Calculated properties

Crystal	Symmetry	System	Theory	Remark	Result	experiment
AlSiTe3	C2/m, #12	(001) plane strained biaxially by +1.5%, remaining dimensions unchanged	LDA	-	calculated smallest direct gap 1.107 eV	-
LiRhSe2 (lithium rhodium selenide)	R-3m, #166	-	HSE06	-	lowest optical phonon at the zone centre (negative if imaginary) 99.24 cm⁻¹	-
LaInS2 (lanthanum indium sulfide)	R3m, #160	-	LDA	doubtful: it includes the strain energy of another functional's geometry	formation energy -1.4 eV/atom	-
BaSrLaRuO6	R3, #146	under uniaxial strain of +3% in the [11-20] direction	PBEsol+SOC	not the ground state	largest spin moment on one atom 1.931 μB; largest orbital moment on one atom, in size 0.033 μB	-
YCo4Ga intermetallic	F-43m, #216	under uniaxial strain of -1% in the [001] direction	r2SCAN	-	density of states within about 0.2 eV of the Fermi level 1.035 states/eV per atom; spin polarisation near the Fermi level -47.15 %; largest spin moment on one atom 1.826 μB; energy relative to the unstrained cell -0.860 meV/atom; uniaxial stress, positive in tension 1.310 GPa	unstrained YCo4Ga (alloy, P6/mmm): ordered moment = 0.7 μB (for Co, 2 K, powder neutron diffraction)
Au2Cu intermetallic	I4/mcm, #140	-	HSE06	-	calculated band gap 0.0 eV	-
Heusler MnCo2Si	Fm-3m, #225	(001) plane strained biaxially by +1%, remaining dimensions unchanged	r2SCAN	without LO-TO splitting	highest zone-center phonon 315 cm-1	-
TaNb3As4O4	Cm	-	r2SCAN	-	formation energy -1.3 eV/atom	-